DFT results

## delafossite AgScO2
r2SCANh results
mean atomic volume: 13.7 Å³ per atom

## SrCaGa4 [P-6m2]
DFT (r2SCAN) results
mean atomic volume: 22.8 Å³ per atom

## trigonal SbAsTe3 [P31, trigonal]
r2SCAN+rVV10 results
mean atomic volume: 32.4 Å³ per atom

## L21 Cu2ZrAl
DFT (r2SCAN) results
mean atomic volume: 14.9 Å³ per atom

## hexagonal RbMnH3 [P63/mmc, hexagonal]
r2SCAN+rVV10 results
mean atomic volume: 14.0 Å³ per atom

## PrN [P63/mmc]
DFT-PBE results
mean atomic volume: 20.8 Å³ per atom
lab value: PrN (Fm-3m): volume 18.63 Å³/atom (diffraction)

## trigonal LiEu2CuSb2 [P-3m1, trigonal]
DFT (r2SCAN) results
mean atomic volume: 25.4 Å³ per atom

## tetragonal SrGeO4H2 [I-42d, tetragonal]
DFT (r2SCAN) results
mean atomic volume: 11.3 Å³ per atom

## monoclinic Dy2SiTe [Pm, monoclinic]
DFT (r2SCAN) results
mean atomic volume: 27.3 Å³ per atom

## cubic K3YCl6 [Fm-3m, cubic]
r2SCAN+rVV10 results
mean atomic volume: 33.2 Å³ per atom

## cubic FeCoAl2 [Fm-3m, cubic], non-spin-polarized
DFT (r2SCAN) results
mean atomic volume: 11.4 Å³ per atom

## tetragonal NaFe2As2 [I4/mmm, tetragonal]
DFT (r2SCAN) results
mean atomic volume: 19.5 Å³ per atom